topaz-OH (Al2SiO6H2) [Pnma] was studied in r2SCAN, at 300 K with vibrations, where its mean atomic volume equals 8.2 Å^3/atom.
When CaMgSiO4 (Pnma) is measured, the volume is 12.24 Å³/atom (diffraction). monticellite (CaMgSiO4) [Pnma] was studied in BLYP, where its mean atomic volume equals 12.8 Å^3/atom.
In the lab, Ru2Ge3 (P-4c2) shows a volume of 14.76 Å³/atom (diffraction). Ru2Ge3 [P-4c2] was studied in PBE, where its mean atomic volume equals 15.6 Å^3/atom.
Experimentally, SnMg2 (Fm-3m) has a volume of 25.73 Å³/atom (diffraction). antifluorite SnMg2 [Fm-3m] was studied in OFR2, where its mean atomic volume equals 25.1 Å^3/atom.
Experiment gives AlLaO3 (R-3c) a volume of 10.85 Å³/atom (diffraction). rhombohedral AlLaO3 [R-3c] was studied in r2SCAN, at 300 K with vibrations, where its mean atomic volume equals 11.0 Å^3/atom.
Experimentally, Mn3Ta2O8 (I41/a) has a volume of 11.81 Å³/atom (100 K, diffraction). Within optB88-vdW, Mn3Ta2O8 [I41/a] is found to have a mean atomic volume of 12.0 Å^3/atom.
Experiment gives ErPO4 (I41/amd) a volume of 11.73 Å³/atom (diffraction). Within LDA, xenotime ErPO4 is found to have a mean atomic volume of 11.2 Å^3/atom.
Experimentally, CdCs2Ge3Se8 (P212121) has a volume of 31.10 Å³/atom (293 K, diffraction). Within vdW-DF-cx, CdCs2Ge3Se8 [P212121] is found to have a mean atomic volume of 30.4 Å^3/atom.
When FeGe (P213) is measured, the volume is 12.89 Å³/atom (diffraction). B20 FeGe [P213] was studied in r2SCAN0, where its mean atomic volume equals 14.1 Å^3/atom.
In the lab, Tb2Ba3P4S16 (Pbcn) shows a volume of 24.74 Å³/atom (293 K, diffraction). Tb2Ba3P4S16 [Pbcn] was studied in r2SCAN0, where its mean atomic volume equals 25.3 Å^3/atom.
Measurements on FeBiO3 (R3c) find a volume of 12.46 Å³/atom (298 K, diffraction). Within vdW-DF2, rhombohedral FeBiO3 is found to have a mean atomic volume of 13.6 Å^3/atom.
When SrC2 (I4/mmm) is measured, the volume is 19.09 Å³/atom (diffraction). CaC2-type SrC2 was studied in LAK, where its mean atomic volume equals 19.4 Å^3/atom.
As measured, In5CoCe (P4/mmm) has a volume of 22.80 Å³/atom (diffraction). In5CoCe [P4/mmm] was studied in B3LYP, where its mean atomic volume equals 25.2 Å^3/atom.
Experiment gives Sc3In (P63/mmc) a volume of 23.13 Å³/atom (diffraction). hexagonal Sc3In [P63/mmc] was studied in PBE0, where its mean atomic volume equals 23.1 Å^3/atom.
Within vdW-DF2, L12 Pd3Fe [Pm-3m] is found to have a mean atomic volume of 16.2 Å^3/atom.
Experimentally, Li6Rb5B11O22 (C2) has a volume of 12.34 Å³/atom (153 K, diffraction). Li6Rb5B11O22 [C2] was studied in r2SCAN+D3, where its mean atomic volume equals 12.2 Å^3/atom.